Q: What does r²SCAN give for cubic Hf3N4 in I-43d?
A: The enthalpy of formation is -1.79 eV per atom.

Q: What does r2SCANh give for Cu2InBSe4 in I-4?
A: The enthalpy of formation is -0.40 eV per atom.

Task: estimate the r2SCAN+rVV10 result for Sc2TiO5 in Cmc21.
Answer: enthalpy of formation -3.71 eV per atom

Q: What does r²SCAN give for AgMgGaTe3 in Cm?
A: The enthalpy of formation is -0.55 eV per atom.

Task: estimate the r²SCAN result for Zn2GeSe4 in I-42m.
Answer: enthalpy of formation -0.61 eV per atom

Task: estimate the r2SCANh result for BaGa2GeSe6 (BGGSe) in P1.
Answer: enthalpy of formation -1.02 eV per atom

Task: estimate the HSE result for InP3O9 in P-1.
Answer: enthalpy of formation -2.19 eV per atom

Q: What does optB86b-vdW give for Bi3Se4 in R-3m?
A: The enthalpy of formation is -0.32 eV per atom.
In the lab, Bi3Se4 (R-3m) shows a formation enthalpy of -204.5 kJ/mol, or -0.3028 eV/atom (powder, 298 K, EMF of concentration cells).

Task: estimate the r²SCAN result for Mg3Pd4Au in Pmmm.
Answer: enthalpy of formation -0.64 eV per atom

Task: estimate the r2SCAN+rVV10 result for Ni7SbAs2 in I4/mmm.
Answer: enthalpy of formation -0.19 eV per atom

Task: estimate the r²SCAN result for Fe5Al2B in I4/mcm.
Answer: enthalpy of formation -0.10 eV per atom

Q: What does r²SCAN give for Ti3SnO in Pm-3m?
A: The enthalpy of formation is -1.27 eV per atom.

Q: What does r2SCAN+U give for CuNiMnO4 in P4322?
A: The enthalpy of formation is -1.37 eV per atom.

Task: estimate the r2SCAN+rVV10 result for AgMgGaSe3 in Cm.
Answer: enthalpy of formation -0.80 eV per atom

Task: estimate the r2SCAN+U result for Ca3Mn2WO9 in P21/c.
Answer: enthalpy of formation -2.71 eV per atom

Q: What does GGA-PBEsol give for NiSn2 in Fm-3m?
A: The enthalpy of formation is -0.22 eV per atom.

Task: estimate the r2SCAN+rVV10 result for Na2HgPb in Cmcm.
Answer: enthalpy of formation -0.22 eV per atom

Task: estimate the HSE result for Ca4Bi2O in I4/mmm.
Answer: enthalpy of formation -1.62 eV per atom

Q: What does r2SCAN+U give for KMoO(PO4)Cl in P4/nmm?
A: The enthalpy of formation is -2.25 eV per atom.

Task: estimate the r²SCAN result for ZnSb4O9 in P2/c.
Answer: enthalpy of formation -1.44 eV per atom

Task: estimate the r²SCAN result for In6IrO12 in R-3.
Answer: enthalpy of formation -1.59 eV per atom

Q: What does r²SCAN give for V3GeN in Cmcm?
A: The enthalpy of formation is -0.80 eV per atom.

Q: What does r2SCAN+U give for ZnNiGe2O6 in R3?
A: The enthalpy of formation is -1.75 eV per atom.

Task: estimate the r²SCAN result for K3Sr in Pm-3m.
Answer: enthalpy of formation 0.12 eV per atom

Q: What does r2SCAN+U+rVV10 give for Nd4Cu2O7 in C2/m?
A: The enthalpy of formation is -2.96 eV per atom.

Q: What does r²SCAN give for YMoO3 in Pnma?
A: The enthalpy of formation is -2.81 eV per atom.

Q: What does r²SCAN give for brownmillerite barium indate?
A: The enthalpy of formation is -2.32 eV per atom.

Q: What does r²SCAN give for LiInGe2O6 in C2/c?
A: The enthalpy of formation is -1.91 eV per atom.

Q: What does r²SCAN give for BeGaAlTe4 in I-4?
A: The enthalpy of formation is -0.48 eV per atom.

Q: What does r2SCAN+U give for VP2O7 in P21?
A: The enthalpy of formation is -2.46 eV per atom.

Q: What does r²SCAN give for AuPb4 in Ccce?
A: The enthalpy of formation is -0.05 eV per atom.

Task: estimate the r2SCAN+rVV10 result for Au12HgSn6 in R-3.
Answer: enthalpy of formation -0.06 eV per atom